WC-type MoN | PBEsol | density of states within about 0.2 eV of the Fermi level 0.529 states/eV per atom | mean Fermi velocity 6.428 10⁵ m/s | Drude plasma energy (mean over directions) 7.787 eV | Drude plasma energy (in the basal plane) 7.332 eV | Drude plasma energy (along c) 8.626 eV | resistivity times mean free path, ρλ (mean over directions) 5.495 10⁻¹⁶ Ω m²
trigonal NiCuRu (P3m1) | RPBE | density of states within about 0.2 eV of the Fermi level 1.140 states/eV per atom | mean Fermi velocity 3.082 10⁵ m/s
D022 TaAl3 (I4/mmm), at 3 GPa | r2SCAN | density of states within about 0.2 eV of the Fermi level 0.130 states/eV per atom
tetragonal TiTaRu2 (P4/mmm) | PBEsol | density of states within about 0.2 eV of the Fermi level 0.777 states/eV per atom | mean Fermi velocity 3.150 10⁵ m/s | shear modulus (Hill average) 79.07 GPa | Young's modulus (Hill average) 214.8 GPa | elastic constant C11 354.1 GPa | elastic constant C12 168.5 GPa
Hf2Ge (I4/mcm) | SCAN | density of states within about 0.2 eV of the Fermi level 0.369 states/eV per atom
rhombohedral Ca2N (R-3m), +0.75% biaxial strain in the (0001) plane | PBEsol | density of states within about 0.2 eV of the Fermi level 0.306 states/eV per atom | mean Fermi velocity 4.527 10⁵ m/s | Drude plasma energy (mean over directions) 2.665 eV | Drude plasma energy (in the basal plane) 3.195 eV | Drude plasma energy (along c) 0.939 eV | resistivity times mean free path, ρλ (mean over directions) 31.67 10⁻¹⁶ Ω m²; vs observed: unstrained Ca2N (R-3m): plasma energy = 2.78 eV (Drude-Lorentz fit to reflectivity)
tetragonal SnCu2 (I4/mmm) | PBEsol | density of states within about 0.2 eV of the Fermi level 0.260 states/eV per atom | mean Fermi velocity 11.13 10⁵ m/s | shear modulus (Hill average) 25.19 GPa | Young's modulus (Hill average) 70.28 GPa | elastic constant C11 114.4 GPa | elastic constant C12 104.4 GPa
alpha-Ca, at 3 GPa | LDA (remark: doubtful: the average over energy may be far from the value at the Fermi level itself, and can even change the other way) | density of states within about 0.2 eV of the Fermi level 1.022 states/eV per atom